Computed values

NaLiSiH₆ [F4̄3m] / PBE / E_f: -0.1 eV per atom
In₂CO [P3m1] / PBEsol / E_f: -0.1 eV per atom
SrCaMn2Bi4 [P4mm] / LDA (remark: not the ground state) / E_f: -0.2 eV per atom
GaB₃N₂P₂ [Pmm2] / MACE-MPA-0 (machine-learned potential) (remark: doubtful: it includes the strain energy of another functional's geometry) / E_f: 0.0 eV per atom
Ba2LaRuO6 [P-1] / r2SCAN / E_f: -2.7 eV per atom
vacancy-ordered double perovskite cesium hexachlorostannate / PBEsol / E_f: -1.6 eV per atom
CuIn [P4/mmm] / LDA (remark: doubtful: it includes the strain energy of another functional's geometry) / E_f: 0.2 eV per atom
titanium dioxide-II / PBE / E_f: -3.0 eV per atom [observed: TiO2 (rutile, P42/mnm): formation enthalpy = -945 kJ/mol (298 K)]
GeHf3O8 [Cmmm] / PBEsol / E_f: -3.1 eV per atom
MgY₂C₂ [P6̄m2] / PBEsol / E_f: 0.2 eV per atom
HfW₂NbO₈ [P2/m] / PBE (remark: doubtful: it includes the strain energy of another functional's geometry) / E_f: -2.3 eV per atom
lanthanum disilicide [P4₁32] / rSCAN (remark: doubtful: it includes the strain energy of another functional's geometry) / E_f: -0.5 eV per atom [observed: LaSi2 (I41/amd): formation enthalpy = -44.4 kcal/mol (298 K)]
YSc2N3 [C2/m] / PBEsol / E_f: -2.0 eV per atom
GaScN2 [P-4m2] / PBE+D3(BJ) / E_f: -1.0 eV per atom
MnNbSi2 [P21] / AM05 (remark: doubtful: it includes the strain energy of another functional's geometry) / E_f: -0.5 eV per atom
In₆P₅As [Cm] / PBEsol / E_f: -0.2 eV per atom
TaOSe [Cmmm] / PBE / E_f: -1.5 eV per atom
Sb₁₀Te₃ [R3̄m] / LDA (remark: doubtful: it includes the strain energy of another functional's geometry) / E_f: 0.0 eV per atom
TaNb₄P₅ [Amm2] / PBEsol / E_f: -1.1 eV per atom
W₂CGe [P6₃/mmc] / rSCAN / E_f: 0.2 eV per atom
Mo₂CoNiSi₂ [R3̄m] / PBE (remark: doubtful: it includes the strain energy of another functional's geometry) / E_f: 0.1 eV per atom
Cu₂GaAlO₄ [P3̄m1] / revTPSS (remark: doubtful: it includes the strain energy of another functional's geometry) / E_f: -1.7 eV per atom
K₃Ag₂MnF₉ [P4/mmm] / PBE+U / E_f: -2.4 eV per atom
Co₂Zn₂Ta₂O₉ [P3̄c1] / PBE+U / E_f: -2.4 eV per atom
niobium pentoxide [Pbam] / PBE / E_f: -2.7 eV per atom [observed: Nb2O5 (high-temperature form, P2/m): formation enthalpy = -454 kcal/mol, or -2.812 eV/atom (298 K)]
germanium telluride [F4̄3m] / LDA / E_f: 0.3 eV per atom [observed: GeTe (R3m): formation enthalpy = -49.5 kJ/mol (powder, 298 K)]
Sr₂PbRuO₆ [I4/m] / MACE-MPA-0 (machine-learned potential) / E_f: -1.9 eV per atom
Cu₂TaNbO₆ [R3] / MACE-MPA-0 (machine-learned potential) / E_f: -2.0 eV per atom
HfZrNbN₃ [P3m1] / PBE / E_f: -1.5 eV per atom
Na₂Mn₂AsBi [P4mm] / r2SCAN (remark: doubtful: it includes the strain energy of another functional's geometry) / E_f: -0.4 eV per atom
In₂GaAlSe₆ [Cm] / PBE (remark: doubtful: it includes the strain energy of another functional's geometry) / E_f: -0.6 eV per atom
gallium arsenide [P6₃/mmc] / PBEsol+D3(BJ) / E_f: 0.0 eV per atom [observed: GaAs (F-43m): formation enthalpy = -71 kJ/mol (298 K)]